Crystal, Symmetry, Case, Functional, Result, experiment
Mg8Pd2Au, C2/m, -, r2SCAN meta-GGA, bandwidth of hyperbolic dispersion 0.00 eV; average interband ε₂ between 800 and 2500 nm 43, -
hexagonal ZrFe3Ge2, #194, -, r2SCAN meta-GGA, Zr 4d orbital occupancy per atom 3.2; occupied Zr 4d band centre relative to EF -2.33 eV; Fe 3d orbital occupancy per atom 6.8; occupied Fe 3d band centre relative to EF -2.65 eV; Ge 4s orbital occupancy per atom 1.4; occupied Ge 4s band centre relative to EF -9.66 eV, -
cubic BaCa3Ni, #221, -, r2SCAN meta-GGA, intraband plasma frequency 2.48 eV; √⟨v_F²⟩ 3.87 ×10⁵ m/s; interconnect figure of merit ρλ 33.5 ×10⁻¹⁶ Ω m²; current spin polarisation P 2 %, -
tetragonal ZrAu4, #87, -, r2SCAN meta-GGA, perceptual lightness L* 78; CIELAB red-green coordinate a* 4; b* (CIELAB color) 1; C* 5, -
orthorhombic LaBiSe3, #62, -, r2SCAN+rVV10, average Bader volume of La 21.6 Å³; average Bader volume of Bi 23.3 Å³; average Bader volume of Se 30.5 Å³, -
Ca3PdGe3, Cmcm, -, r2SCAN meta-GGA, Pd 4d orbital occupancy per atom 9.4; occupied Pd 4d band centre relative to EF -3.16 eV; Ge 4s orbital occupancy per atom 1.6; occupied Ge 4s band centre relative to EF -8.35 eV; Ge 4p orbital occupancy per atom 3.6; occupied Ge 4p band centre relative to EF -2.26 eV, -
Bi2SnS4, R-3m, 119Sn Mössbauer spectrum, r2SCAN+rVV10, tin isomer shift referenced to SnO2 or CaSnO3 3.86 mm/s; quadrupole splitting (QS) at the Sn site 0.02 mm/s; Vzz(Sn) -0.20 ×10²¹ V/m²; (Vxx − Vyy)/Vzz at the Sn site 0.00, -
orthorhombic tantalum nickel sulfide, #63, -, HSE06 + spin-orbit coupling, electron effective mass along the lightest direction 0.30 m₀; me* (heaviest direction) 16 m₀; n-type DOS effective mass 2.5 m₀; 300 K effective density of conduction-band states NC 9.9e+19 cm⁻³; hole effective mass 0.54 m₀; smallest eigenvalue of the hole effective mass tensor 0.23 m₀, -
monoclinic RbNaAgBi, #11, -, r2SCAN+rVV10, mean net atomic charge of Rb from Bader analysis 0.72 e; mean net atomic charge of Na from Bader analysis 0.79 e; mean net atomic charge of Ag from Bader analysis -0.30 e; mean net atomic charge of Bi from Bader analysis -1.21 e, -
tetragonal ordered LaRh2As0.5P1.5, #115, -, r2SCAN meta-GGA, worst-axis resistivity scaling figure of merit ρ0 × λ 50.6 ×10⁻¹⁶ Ω m², -
tetragonal TlNi2S2, #139, -, HSE06 hybrid DFT, calculated bandgap energy 0.00 eV, "band gap = 0 eV (ThCr2Si2-type tetragonal, metallic, no gap)"
hexagonal Y4C2BiS, #187, -, r2SCAN meta-GGA, unscreened intraband plasma energy 3.06 eV; minimum unscreened ħω_p over polarizations 0.71 eV; energy of the lowest-lying plasmon 15.97 eV; solar absorptance αs (opaque) 57 %; fraction of daylight transmitted by a 10-nm-thick film 42 %; bandwidth of hyperbolic dispersion 0.14 eV, -